First-principles data

Task: estimate the HSE06 result for LiBeP (P4/nmm).
Answer: theoretical lowest direct bandgap 2.271 eV

Task: estimate the MEAM (force field) result for alpha-Ti (P63/mmc) (+2.4% biaxial strain in the (0001) plane).
Answer: atomic volume 18 Å³/atom
When unstrained Ti (P63/mmc) is measured, the volume is 17.66 Å³/atom (diffraction).

Q: What does PBEsol give for BaMnWSnO6 (F-43m)?
A: The lattice parameter along the a axis is 8.055 angstrom, the D_calc is 7.508 g/cm^3 and the average nearest-neighbor distance is 2.133 angstrom.

Task: estimate the rSCAN result for MoPt5 (Cm) (biaxially strained by +3% in the (001) plane).
Answer: theoretical bandgap energy 0.0 eV

Task: estimate the LDA result for B2 cobalt aluminide.
Answer: atomic volume 11 Å³/atom

Task: estimate the MACE-MPA-0 (machine-learned potential) result for CuAu-I ordered In0.5Ga0.5As (P-4m2).
Answer: modulus of rigidity (Hill average) 24.59 GPa, Young's modulus (Voigt–Reuss–Hill average) 64.30 GPa, elastic constant C11 93.85 GPa, elastic constant C12 23.25 GPa, elastic constant C13 47.08 GPa and elastic constant C33 79.32 GPa

Task: estimate the PBEsol result for Al4O5 (Cmcm) (at the lattice parameters of Fe4O5).
Answer: average nearest-neighbor distance 1.854 angstrom and Al-site bond length averaged over the 6 nearest neighbours 2.055 angstrom

Task: estimate the r2SCAN result for AsF5 (arsenic pentafluoride) (P63/mmc).
Answer: CBM effective mass 0.82 m₀

Task: estimate the HSE06@PBE result for Rb3BiCl6 (Fm-3m) (at the lattice parameters of Cs3BiCl6).
Answer: theoretical lowest direct bandgap 4.895 eV

Q: What does MACE-MPA-0 (machine-learned potential) give for monoclinic KO3Cl (P21/m)?
A: The E_f is -0.9 eV atom⁻¹.
In the lab, it shows a formation enthalpy of -397.7 kJ/mol (298.15 K, National Bureau of Standards evaluation of thermochemical measurements).

Q: What does PBEsol give for MoSi3C4 (P3m1)?
A: The incompressibility is 221 GPa.

Q: What does PET-MAD-S 1.6 (machine-learned potential) give for Y2Sc5GaN8 (P4/mmm)?
A: The E_f is -1.8 eV atom⁻¹.

Q: What does HSE06 give for WZ indium arsenide (+1% equibiaxial strain in (0001), other strain components zero)?
A: The theoretical lowest direct bandgap is 0.422 eV.
As measured, InAs (wurtzite, P63mc) has a band gap of 0.48 eV (nanostructure, 10 K, polarized photocurrent spectroscopy).

Task: estimate the PBEsol result for GaAl2N3 (I-4m2).
Answer: modulus of rigidity (Hill average) 114.3 GPa, Young's modulus (Voigt–Reuss–Hill average) 287.5 GPa, elastic constant C11 390.4 GPa, elastic constant C12 49.33 GPa and elastic constant C13 155.4 GPa

Task: estimate the PBE+U result for Hg3Co3B4O12 (R3).
Answer: magnetic moment 0.1 μ_B/atom

Task: estimate the PBE+U result for LiMg2Mn3O8 (R3m).
Answer: lattice parameter along the a axis 5.949 angstrom and c lattice constant 14.55 angstrom

Task: estimate the PBEsol result for CsZnAs3O6 (R3).
Answer: atomic volume 18 Å³/atom

Task: estimate the PBEsol result for PtPb (P63/mmc) (-0.5% biaxial strain in the (10-10) plane).
Answer: c lattice constant 5.438 angstrom, D_calc 15.38 g/cm^3, average nearest-neighbor distance 2.773 angstrom, minimum distance from Pt to its nearest neighbors 2.719 angstrom, first-shell Pt bond distance (max.) 2.831 angstrom and lattice strain Δd/d0 of the (10-10) planes 0.612 %
When unstrained PtPb (anti-NiAs type, P63/mmc) is measured, a = 4.258, c = 5.467 Å (298 K).

Task: estimate the revPBE result for ordered Sn0.5Ge0.5O2 (I-4).
Answer: theoretical lowest direct bandgap 2.797 eV

Task: estimate the PBE+D3(BJ) result for ordered Mg0.5Zn0.5O (Pmma) (biaxially strained by +1% in the (100) plane).
Answer: atomic volume 11 Å³/atom

Q: What does r2SCAN give for Hf2TaC3 (C2/m) (C2/m ordered phase, 50% dissimilar pairs)?
A: The electronic DOS in a window of about ±0.4 eV centered on the Fermi energy is 0.197 states/eV per atom.

Task: estimate the r²SCAN+D3(BJ) result for CrI2 (chromium(II) iodide) (P21) (biaxially strained by +3% in the (010) plane).
Answer: lattice parameter along the a axis 4.026 angstrom, lattice parameter b 13.32 angstrom, c lattice constant 4.362 angstrom, D_calc 4.880 g/cm^3, average nearest-neighbor distance 2.763 angstrom and minimum distance from I to its nearest neighbors 2.763 angstrom
Measurements on unstrained CrI2 (phase not stated) find a density of 5.1 g/cm³ (298 K).

Q: What does PBE+D3(BJ) give for Sn3S2Se4 (C2/m) (C2/m order with 33% unlike pairs)?
A: The total energy with respect to the C2/m configuration with 56% unlike-atom pairs is -0.751 meV atom⁻¹.

Task: estimate the PBE result for WTeO6 (P4/mmm) (remark: doubtful: it includes the strain energy of another functional's geometry).
Answer: E_f -1.4 eV atom⁻¹

Task: estimate the PET-MAD-S 1.6+D3(BJ) (machine-learned potential) result for TaNbP2 (Imm2) (remark: without LO-TO splitting).
Answer: highest optical phonon frequency at Γ 374 cm-1

Task: estimate the PBEsol result for Pb2OF5 (C2/m).
Answer: E_f -1.8 eV atom⁻¹

Task: estimate the PBEsol result for Au4InAg (R3) (biaxially strained by -1% in the (0001) plane).
Answer: electronic DOS in a window of about ±0.2 eV centered on the Fermi energy 0.291 states/eV per atom and mean in-plane stress (negative in compression) -2.255 GPa

Q: What does PBEsol give for KLiTa2O6 (R3) (at 9 GPa)?
A: The relative volume change is -7.871 %.

Task: estimate the PBE+D3 result for SnSe2 (tin diselenide) (Fd-3m).
Answer: theoretical bandgap energy 0.2 eV
In experiments on SnSe2 (P-3m1), the band gap is 1.2 eV (300 K, optical absorption).

Q: What does PBE give for Cs2KInI6 (Fm-3m) (biaxially strained by +1.2% in the (001) plane)?
A: The CBM effective mass is 0.32 m₀.

Task: estimate the PBE+D3(BJ) result for ordered W0.25Mo0.75S2 (Cm) (uniaxial strain ε = -1% along [010]).
Answer: energy relative to the unstrained structure 1.321 meV atom⁻¹ and applied uniaxial stress (σ > 0 for tension) -2.312 GPa

Q: What does MACE-MPA-0 (machine-learned potential) give for HfGeSiN4 (Pm)?
A: The modulus of rigidity (Hill average) is 29.42 GPa, the Young's modulus (Voigt–Reuss–Hill average) is 82.61 GPa, the isotropic Poisson ratio (VRH) is 0.404, the longitudinal sound speed in the polycrystalline material is 5.518 km/s, the S-wave velocity of the polycrystalline material is 2.214 km/s and the θD from elastic constants is 315.5 K.